DFT results

With DFT (PBEsol), we obtain for Co$_{2}$NiCu$_{2}$Al$_{5}$ [P4mm, no. 99] (ε$_{biax}$ = +1.5% in the (001) plane) a lattice constant a of 2.898 Å, a c-axis lattice parameter of 14.46 Å, a D$_{calc}$ of 5.996 g/cm³, a mean nearest-neighbour (NN) spacing of 2.486 Å, a smallest first-neighbour distance of copper of 2.559 Å and a longest Cu bond length in the first coordination shell of 2.942 Å.

With GW (G0W0 from PBE), we obtain for ZrSiC2 [R3m] a computed band gap of 1.37 eV.

Calculations on Ag3In5 [Amm2] with r²SCAN+D4 (remark: doubtful) yield a density of states within about 0.2 eV of the Fermi energy of 0.274 states/eV per atom.

Calculations on LiAlO$_{2}$ [P3m1, no. 156] with DFT-LDA yield a computed smallest valence-to-conduction band gap at the same k-point of 2.368 eV.

With DFT (PBEsol), we obtain for EuIn2As2 [P63/mmc] (-1% uniaxial strain along [1-100]) (remark: doubtful) a density of states within about 0.2 eV of the Fermi energy of 0.243 states/eV per atom and a spin polarisation in the vicinity of the Fermi level of 88.16 %.

Calculations on ordered CdScIn$_{0.5}$Ga$_{0.5}$O$_{4}$ [C2/m, no. 12] with PET-OMat-S (machine-learned potential) yield a cell volume per atom of 13.3 Å3/atom.

With PBE+D3(BJ), we obtain for InAl$_{5}$P$_{6}$ [Cm, no. 8] a hole effective mass (harmonic mean over directions) of 0.407 mₑ.

With PET-OMat-S (machine-learned potential), we obtain for CuInO2 [P4mm] (at 8 GPa) a cell volume per atom of 11.6 Å3/atom. As measured, CuInO2 (R-3m) at ambient pressure has a volume of 13.60 Å³/atom (diffraction).

With GW (G0W0 from PBE), we obtain for stishovite (SiO2) [P42/mnm] (+2.4% shear strain between [100] and [001]) a computed smallest valence-to-conduction band gap at the same k-point of 8.512 eV. Measurements on unstrained SiO2 (P42/mnm) find an optical gap of 8.75 eV (single crystal, 290 K, optical absorption threshold).

Calculations on Au$_{2}$CuSn$_{3}$ [C2/m, no. 12] with DFT (PBEsol) yield a density of states within about 0.4 eV of the Fermi energy of 0.366 states/eV per atom.

With rSCAN, we obtain for Sr$_{2}$CdTeS$_{6}$ [I4/m, no. 87] a density of states within about 0.2 eV of the Fermi energy of 0.152 states/eV per atom.

Calculations on tetragonal LaVO$_{4}$ [I4$_{1}$/amd, no. 141] (ε$_{biax}$ = +3% in the (100) plane) with DFT (PBEsol) yield a strain energy of 21.11 meV/atom and an average in-plane normal stress (+ tensile, − compressive) of 7.240 GPa.

Calculations on KLaTi$_{2}$O$_{6}$ [Pmm2, no. 25] (under +5.4% shear between [001] and [010]) with DFT (PBEsol) yield a strain energy of 10.75 meV/atom and a shearing stress (τ) of 5.410 GPa.

Calculations on ordered In$_{0.5}$Al$_{0.5}$As$_{0.75}$P$_{0.25}$ [Pmm2, no. 25] with HSEsol yield a computed band gap of 1.61 eV.

Calculations on ordered Sb$_{2}$S$_{0.5}$Se$_{0.5}$Te$_{2}$ [C2/m, no. 12] (at p = 4 GPa) with PBE+D3(BJ) yield a lattice constant a of 18.90 Å, a cell length b of 4.079 Å, a c-axis lattice parameter of 7.058 Å, a D$_{calc}$ of 6.818 g/cm³, a mean nearest-neighbour (NN) spacing of 2.898 Å and an average Sb-site bond length (6 nearest neighbors) of 2.915 Å.

Calculations on CoCuAl$_{2}$ [R3m, no. 160] with MACE-MPA-0 (machine-learned potential) yield an E$_{f}$ of -0.02 eV/atom.